DFT results

r2SCAN+rVV10 gives CuAgTl₂Te₂ in P4/nmm, No. 129 a mean atomic volume of 27.3 A^3/atom.

PBE predicts that AgCaAs in P4/nmm, No. 129 has a mean atomic volume of 22.3 A^3/atom. Experimentally, AgCaAs (P-62m) has a volume of 21.32 Å³/atom (diffraction).

r2SCAN+rVV10 gives AcBN₂ in R3̄c, No. 167 a mean atomic volume of 14.1 A^3/atom.

r2SCAN gives InPd₂ in P6₃/mmc, No. 194 a mean atomic volume of 16.6 A^3/atom.

r2SCAN gives Ru₄LaSrAs₄ in Cmmm, No. 65 a mean atomic volume of 19.4 A^3/atom.

r2SCAN+U gives Mn₂CsF₆ in I4̄m2, No. 119 a mean atomic volume of 15.8 A^3/atom.

r2SCANh gives PdK₂H₄ in I4/mmm, No. 139 a mean atomic volume of 18.5 A^3/atom.

PBE predicts that CrVO3 in R3c has a mean atomic volume of 10.1 A^3/atom.

r2SCAN+U predicts that AuFeF₆ in I4/m, No. 87 has a mean atomic volume of 15.3 A^3/atom.

r2SCAN predicts that cubic NiSrO₃ has a mean atomic volume of 10.9 A^3/atom.

r2SCAN predicts that Li2MnF6 in P-3m1 has a mean atomic volume of 10.0 A^3/atom. In the lab, Li2MnF6 (P-3m1) shows a volume of 10.44 Å³/atom (diffraction).

r2SCAN gives Sn₂ZnSb₂ in P3̄m1, No. 164 a mean atomic volume of 27.0 A^3/atom.

r2SCAN predicts that VNa₃O₄ in I4̄2m, No. 121 (spin polarisation off) has a mean atomic volume of 13.7 A^3/atom.

r2SCAN gives TcSrO₃ in Pm3̄m, No. 221 a mean atomic volume of 12.4 A^3/atom.

PBE gives TiOBr in Pmmn, No. 59 a mean atomic volume of 20.8 A^3/atom. In experiments on it, the volume is 18.77 Å³/atom (diffraction).

PBE gives rhombohedral TaAgO₃ in R3c, No. 161 a mean atomic volume of 12.5 A^3/atom. Measurements on TaAgO3 (R3c) find a volume of 12.10 Å³/atom (diffraction).